Computed values

| crystal | symmetry | system | functional | average volume per atom [Å³ per atom] | measured |
|---|---|---|---|---|---|
| TiMoPt2 | P4/nmm, tetragonal | - | r²SCAN | 15.5 | - |
| Rh5As4P | Pnma, orthorhombic | - | r2SCAN+rVV10 | 15.2 | - |
| Ga2SiS5 | P2, monoclinic | - | r2SCAN+rVV10 | 21.2 | - |
| Co3Ag3Sb4 | P3, trigonal | - | r2SCAN+rVV10 | 17.9 | - |
| Li2Nb3O3 | C2/m, monoclinic | - | r²SCAN | 12.1 | - |
| ScNbFe2SiP | P4/nmm, tetragonal | - | r²SCAN | 14.3 | - |
| Sr3La2Sb4 | P21/c | - | r²SCAN | 35.2 | - |
| TiSbTe4 | P2/c, monoclinic | - | r2SCAN+rVV10 | 30.4 | - |
| HfPtGe | Pnma, orthorhombic | - | vdW-DF-cx | 16.6 | - |
| CuAuTa2Se5 | Cmcm, orthorhombic | - | r2SCAN+rVV10 | 23.2 | - |
| Cr2CoGa | P4/mmm, tetragonal | - | r²SCAN | 12.6 | - |
| orthorhombic FeGaO3 | - | - | r²SCAN | 10.4 | - |
| Sr4Ca2Pb2NF | I4/mmm, tetragonal | - | r²SCAN | 27.3 | - |
| Ag2TiSnO6 | P-1, triclinic | - | r2SCAN+rVV10 | 12.3 | - |
| InVO4 | P21/m, monoclinic | NM calculation | r²SCAN | 10.4 | InVO4 (Cmcm): volume = 13.53 Å³/atom (diffraction) |
| Sb4Te3 | R-3m, rhombohedral | - | r2SCAN+rVV10 | 33.0 | - |
| LiAgBeSiS4 | Pc, monoclinic | - | r2SCANh | 18.5 | - |
| AgZn2F6 | P42/mnm | - | r²SCAN | 12.5 | - |
| VMoC | Pmn21 | - | r²SCAN | 11.6 | - |
| ZrTi2Nb2N5 | R-3m, rhombohedral | - | r²SCAN | 10.5 | - |
| CsFeSiO4 | Imm2, orthorhombic | - | r²SCAN | 17.2 | - |
| MgW2MoN6 | R3m, rhombohedral | - | PBEsol | 9.5 | - |
| MgCoGeH | P4/nmm, tetragonal | NM calculation | r²SCAN | 12.5 | - |
| BiSnCl5 | C2, monoclinic | - | r2SCAN+rVV10 | 26.1 | - |